In experiments on ZnFe2O4 (Fd-3m), the ordered moment is 3 μB (single crystal, for Fe, 6 K, single-crystal neutron diffraction). B3LYP gives spinel ZnFe2O4 [Fd-3m] a Fe spin moment of 4.00 Bohr magnetons and an O spin moment of 0.31 Bohr magnetons.
HSE06 + spin-orbit coupling predicts that valence-band holes in trigonal barium zinc niobate [P-3m1] has a S (300 K, doping 1e+18 cm⁻³) of 724 μV K⁻¹, a S (300 K, doping 1e+19 cm⁻³) of 526 μV K⁻¹, a S (300 K, doping 1e+20 cm⁻³) of 332 μV K⁻¹ and a S (300 K, doping 1e+21 cm⁻³) of 153 μV K⁻¹.
r2SCAN with HSE06 band edges gives Si on V's site in HfV2O7 [Pa-3] (in the growth that favours it most) (remark: further charges may be stable) a defect formation energy ΔH<sub>D</sub>,q (q = 0, E<sub>F</sub> = E<sub>V</sub>) of 2.13 eV and a defect formation energy ΔH<sub>D</sub>,q (q = -1, E<sub>F</sub> = E<sub>V</sub>) of 3.56 eV.
r2SCAN with HSE06 band edges gives Nb<sub>Zr</sub> in hexagonal K<sub>2</sub>ZrSi<sub>3</sub>O<sub>9</sub> [P6<sub>3</sub>/m] a no-phonon line energy for hole trapping by the defect in charge state 0 of 4.49 eV, an E<sub>rel</sub> (h⁺ capture at q = 0) of 1.13 eV, a ⟨ħω⟩ (h⁺ capture, initial q = 0) of 102 meV, a lower bound on the HR factor for hole capture at charge 0 of 11.1, a classical hole capture barrier (q = 0) of 2.51 eV and a PL peak position for radiative hole capture by the 0 charge state of 3.37 eV.
r2SCAN+rVV10 with HSE06 band edges gives Zr<sub>3</sub>GeO<sub>8</sub>(001) on ZrS<sub>3</sub>(001) a VBO (film − the substrate) of -1.74 eV and a CBO (film − the substrate) of 2.01 eV.
r2SCAN+rVV10 gives an AuSn(10-11)/CuScS<sub>2</sub>(11-20) stack (remark: this method failed a lab check: work of separation) a work of separation (WoS) of 0.68 J/m2.
HSE06 gives the V<sub>Al</sub>–H<sub>i</sub> pair in rhombohedral lanthanum aluminate (remark: the host may rearrange around v_Al–H_i(0); a level of v_Al–H_i may be missing) a metastable ε(0/−) − E<sub>v</sub> of 1.16 eV and a metastable E<sub>c</sub> − ε(0/−) of 4.31 eV.
Measurements on Cu2ZnGeSe2S2 (alloy, I-4) find a band gap of 1.69 eV (film, external quantum efficiency edge). GW (G₀W₀@r2SCAN) predicts that orthorhombic Cu<sub>2</sub>ZnGeSe<sub>2</sub>S<sub>2</sub> [Pmn2<sub>1</sub>] has a calculated direct band gap of 1.46 eV, a calculated E<sub>gap</sub> with SO coupling of 1.46 eV and a calculated min. direct gap (incl. SOC) of 1.46 eV.
r2SCAN with HSE06 band edges predicts that Mo<sub>V</sub> in alpha-zinc pyrovanadate (at the allowed chemical potentials that minimize its formation energy) (remark: further charges may be stable) has a defect formation energy ΔH<sub>D</sub>,q (q = +1, E<sub>F</sub> = E<sub>V</sub>) of -2.45 eV and a defect formation energy ΔH<sub>D</sub>,q (q = 0, E<sub>F</sub> = E<sub>V</sub>) of 0.71 eV.
r2SCAN with HSE06 band edges predicts that Al<sub>Ga</sub> in α-gallium oxide [R-3c] has a number of unpaired electrons (q = +2) of 0.00.
r2SCAN predicts that Ir-193 Moessbauer spectrometry of tetragonal La<sub>2</sub>IrPdAu [P4/nmm] has an Ir quadrupole splitting of 1.70 mm/s, a principal EFG component V<sub>zz</sub> at the Ir site of 11.0 ×10²¹ V/m² and a (V<sub>xx</sub> − V<sub>yy</sub>)/V<sub>zz</sub> at the Ir site of 0.00.
r2SCAN + spin-orbit coupling predicts that monoclinic Ni<sub>2</sub>Zn [C2/m] has a magnetocrystalline anisotropy K of 0.37 MJ/m³, an anisotropy energy E<sub>ani</sub> of 0.051 meV per magnetic atom, an anisotropy field of 4.1 T, a hardness parameter κ of 3.05 and a theoretical limit of the magnetic energy product (BH)_max of 10 kJ/m³.